Simulation summary

1. ZnAl6SiN8 (Pm): HSE06@PBE calculated smallest direct gap 5.180 eV
2. ZrHf₃O₈ (Cmmm): B3LYP calculated smallest direct gap 5.759 eV
3. L12 Fe₃Pt (Pm3̄m): DFT (PBE) volume 13.0 Å³/atom [experiment: volume 12.97 Å³/atom (diffraction)]
4. copper(II) chloride, two-dimensional structure, -1.5% in-plane uniaxial strain perpendicular to the shortest lattice vector: DFT (r2SCAN) (remark: doubtful) electron affinity 6.29 eV
5. Ti₃NbN₄ (Pm3̄m): DFT (PBEsol) bulk modulus 310 GPa
6. CoVO₄ (Cmmm), (100) plane strained biaxially by +2%, remaining dimensions unchanged: DFT (PBE) mean distance to the nearest neighbour 1.902 Å, shortest distance from O to its first shell of neighbours 1.890 Å, longest distance from O to its first shell of neighbours 1.960 Å
7. YLuAsBi (R3m): PBEsol+SOC (remark: doubtful: it includes the strain energy of another functional's geometry) formation energy -1.15 eV/atom
8. MoFeAl6 (C2/m), -1.2% biaxial strain in the (100) plane: DFT-LDA calculated band gap 0.00 eV
9. EuBaHfTiO₆ (F4̄3m): DFT (PBE) lattice constant a 8.135 Å, density 7.546 g/cm³, mean distance to the nearest neighbour 2.175 Å, shortest distance from O to its first shell of neighbours 1.989 Å, longest distance from O to its first shell of neighbours 2.079 Å
10. RuCo₄Ni₂ (Cm): PET-OMat-S (machine-learned potential) volume 11.3 Å³/atom
11. MgHgSeTe (Pmm2): WC (remark: doubtful: it includes the strain energy of another functional's geometry) formation energy -0.57 eV/atom
12. PdAu₂In₃ (R3m), at 8 gigapascals: SCAN density of states within about 0.2 eV of the Fermi level 0.349 states/eV per atom
13. InGaS₂ (I222): SevenNet-0 (machine-learned potential) lowest optical phonon at the zone centre (negative if imaginary) -74.63 cm⁻¹
14. HfZrS₄, two-dimensional structure: DFT-LDA lattice constant a 3.593 Å, lattice constant b 12.44 Å, mean distance to the nearest neighbour 2.520 Å, height between the outermost atoms 2.892 Å, shortest distance from Hf to its first shell of neighbours 2.513 Å, longest distance from Hf to its first shell of neighbours 2.519 Å
15. TaSiC₂ (P4̄m2): PET-OMat-S (machine-learned potential) lowest optical phonon at the zone centre (negative if imaginary) 202.4 cm⁻¹
16. WMoTe₄ (P6̄m2), (0001) in-plane biaxial strain of -1.5%: LDA (VWN) calculated band gap 0.65 eV
17. Ga3AlN4 (Cm), +2% biaxial strain in the (001) plane: HSE06@PBE calculated smallest direct gap 3.138 eV [experiment: Ga3AlN4 (alloy, P63mc): band gap 3.95 eV (film, 106 nm, 300 K, spectroscopic ellipsometry)]
18. Mg₂CuO₃ (Immm): DFT (PBE) density of states within about 0.2 eV of the Fermi level 0.490 states/eV per atom, spin polarisation near the Fermi level -70.19 %, largest spin moment on one atom 0.577 μB
19. EuNi₅As₃ (Cmcm): PBE+U volume 15.1 Å³/atom
20. GeWO₅ (I4mm), at 2 gigapascals: HSE06@PBE calculated band gap 3.66 eV
21. GaB₃N₃P (Pmm2), at 2 gigapascals: rev-vdW-DF2 longest distance from P to its first shell of neighbours 1.879 Å, change in volume -5.456 %
22. Nb₃AlC₂ (P6₃/mmc), uniaxial strain ∥ [0001]: -1%: DFT (PBEsol) mean transverse strain 0.268 %
23. LaYAl₂O₆ (Imm2): DFT (r2SCAN) (remark: doubtful) hole mass (harmonic mean over directions) 1.067 m_e
24. TaNbSe₅ (Cm): MACE-MPA-0 (machine-learned potential) (remark: doubtful: it relaxed to a cell whose proportions differ from the given one's by over 8%) lowest optical phonon at the zone centre (negative if imaginary) 22.96 cm⁻¹